First-principles data

When positive charge carriers (holes) in Ag2GaBSe4 (#82) is calculated with HSE06+SOC, the absolute Seebeck coefficient S(T = 300 K) at doping level N = 1e+18 cm⁻³ is 541 μV K⁻¹, the absolute Seebeck coefficient S(T = 300 K) at doping level N = 1e+19 cm⁻³ is 352 μV K⁻¹, the absolute Seebeck coefficient S(T = 300 K) at doping level N = 1e+20 cm⁻³ is 206 μV K⁻¹ and the absolute Seebeck coefficient S(T = 300 K) at doping level N = 1e+21 cm⁻³ is 89 μV K⁻¹.

We ran DFT-r2SCAN on Ba2SiO2S2 (#11) (300 K) and found that its κ_lat is 2.3 W/m·K, its κ_lat without phonon-isotope scattering is 2.3 W/m·K, its phonon thermal conductivity κ_ph in grains of size 100 nm is 1.6 W/m·K, its thermal diffusivity of the lattice is 1.4 mm²/s, its constant-volume heat capacity is 1.56 MJ/(m³ K) and its heat-capacity-weighted phonon–phonon linewidth in per cent of frequency is 2.7.

We ran r2SCAN+rVV10 on Ba2Mn2Bi2O (#194) and found that its volume is 28 Å³/atom. Experimentally, it has a volume of 28.68 Å³/atom (diffraction).

We ran DFT-r2SCAN on eta-Mo3Co3C and found that its orientation-averaged linear CTE (100 K) is 5.5 ×10⁻⁶ K⁻¹, its orientation-averaged linear CTE (200 K) is 8.0 ×10⁻⁶ K⁻¹, its orientation-averaged linear CTE (300 K) is 8.9 ×10⁻⁶ K⁻¹, its orientation-averaged linear CTE (400 K) is 9.4 ×10⁻⁶ K⁻¹, its orientation-averaged linear CTE (500 K) is 9.6 ×10⁻⁶ K⁻¹ and its orientation-averaged linear CTE (700 K) is 9.9 ×10⁻⁶ K⁻¹.